Crystal; Space group; Case; measured; Method; Remark; Result
ordered Hf₀.₂₅Zr₀.₇₅O₂; P4̄m2; -0.8% biaxial strain in the (110) plane; -; DFT-PBEsol; -; computed smallest direct gap 4.103 eV
InAuP2O6; C2; -; -; PBE+D3(BJ); -; "density 5.904 g/cm³; mean distance to the nearest neighbour 1.714 Å; lattice constant a 5.329 Å; lattice constant b 9.272 Å; lattice constant c 5.720 Å; β of the conventional cell 110.8 °"
V₄AlC₃ MAX phase; -; +4.5% biaxial strain in the (0001) plane; -; WC; -; density of states within about 0.4 eV of the Fermi level 0.564 states/eV per atom
PbSnI₆; -; two-dimensional crystal, +4.8% biaxial strain in its plane; -; DFT-PBEsol; -; electron affinity 5.25 eV
TaHf₃C₃Sn; P3m1; at 6 GPa; -; LAK; -; computed band gap 0.00 eV
GaAl₂Sb₃; P3m1; -; -; SevenNet-0 (machine-learned potential); -; "shear modulus (Hill average) 17.07 GPa; Young's modulus (Hill average) 45.64 GPa; elastic constant C11 70.87 GPa; elastic constant C12 35.74 GPa; elastic constant C13 33.59 GPa; elastic constant C33 72.84 GPa"
2H-LiNbS₂; -; -2.4% uniaxial strain along [11-20]; -; DFT-HSE06; -; computed smallest direct gap 2.197 eV
cubic palladium diselenide; -; -; PdSe2 (Pbca): volume = 21.20 Å³/atom (diffraction); r2SCAN+SOC; -; volume 20.2 Å³ per atom
Zr₃Sn₃N₈; P6̄; -; -; PET-OMAD-S (machine-learned potential); -; "elastic constant C11 91.07 GPa; elastic constant C12 111.3 GPa; elastic constant C13 72.35 GPa; elastic constant C33 215.5 GPa; elastic constant C44 6.74 GPa"
WGeNi; Amm2; on the lattice of WGeSi; -; WC; -; density of states within about 0.4 eV of the Fermi level 0.961 states/eV per atom
ordered WSe₁.₇₅Te₀.₂₅; Cm; -; -; PBE+D3(BJ); -; volume 20.4 Å³ per atom
ordered Mg₀.₆₂₅Zn₀.₃₇₅S₀.₅Se₀.₅; Cm; -; -; PET-MAD-S 1.6 (machine-learned potential); -; formation energy -1.31 eV per atom
CoAg₂Cu; Pmm2; at 12 GPa; -; DFT (LDA); -; volume 12.8 Å³ per atom
AlBN₂; P3m1; +1.2% uniaxial strain along [0001]; -; CHGNet 0.3.0 (machine-learned potential); -; "energy relative to the unstrained cell 1.477 meV/atom; uniaxial stress, positive in tension 4.951 GPa"
NaLiTe2; P63/mmc; at 1.5 GPa; -; DFT-HSE06; -; computed band gap 0.50 eV
platinum disulfide; -; two-dimensional crystal; -; PET-OMAD-S+D3(BJ) (machine-learned potential); without LO-TO splitting; highest zone-center phonon 335 cm⁻¹
MnFeNiO₄; Imma; +1.6% uniaxial strain along [100]; -; vdW-DF2; -; "density of states within about 0.4 eV of the Fermi level 0.305 states/eV per atom; spin polarisation near the Fermi level 89.51 %; largest spin moment on one atom 3.498 μB"
Na3LiMn2O6; P-31m; -; -; PBE+U; -; magnetic moment 0.50 μB per atom
Sr3ZrTiRuO9; P3m1; -0.8% uniaxial strain along [0001]; -; DFT-HSE06; doubtful: the run may have ended in a false, metastable or unconverged electronic or spin state; largest spin moment on one atom 1.158 μB
Si₆C₅Ge; P3m1; -; -; DFT (LDA); -; volume 11.5 Å³ per atom
In₆As₅Sb; Pm; +4.5% shear strain between [010] and [100]; -; DFT-r2SCAN; doubtful: the k-mesh, or the interpolation on it, may be too coarse; "mean distance to the nearest neighbour 2.652 Å; shortest distance from In to its first shell of neighbours 2.628 Å; longest distance from In to its first shell of neighbours 2.806 Å"
Lu4HfO4Se4; C2/m; -; -; DFT-PBE; -; hole mass (harmonic mean over directions) 0.444 m_e
Ba₂TaSnO₆; P4/mmm; +1.2% biaxial strain in the (001) plane; -; DFT-PBEsol; doubtful; density of states within about 0.2 eV of the Fermi level 0.100 states/eV per atom
FeCo9; P-6m2; +1.5% uniaxial strain along [1-100]; -; SevenNet-0 (machine-learned potential); -; volume 10.9 Å³ per atom
ordered Ta₀.₅Nb₀.₅S₁.₅Se₀.₅; P3m1; +1.6% biaxial strain in the (0001) plane; -; PBE+D3(BJ); -; strain normal to the (0001) plane -0.740 %
dolomite CaMgC₂O₆; R3̄; -; -; GW (G₀W₀@PBE); -; computed band gap 8.33 eV
LiBeAs; P4/nmm; +2% uniaxial strain along [100], other dimensions held; -; DFT-PBE; -; hole mass (harmonic mean over directions) 0.290 m_e
ScSbSe₂Te; R3m; -; -; r2SCAN+rVV10; -; hole mass (harmonic mean over directions) 0.293 m_e
WSiC₂; P3m1; -; -; PET-MAD-S 1.6 (machine-learned potential); -; elastic constant C44 43.10 GPa
HfPt2CoSi4; Pm; -; -; PET-OMat-S (machine-learned potential); -; volume 15.3 Å³ per atom
HfSnS₄; -; two-dimensional crystal; -; DFT-PBEsol; -; electron affinity 6.26 eV
InCu₂AuSn₂; I4mm; -; -; LAK; -; computed band gap 0.00 eV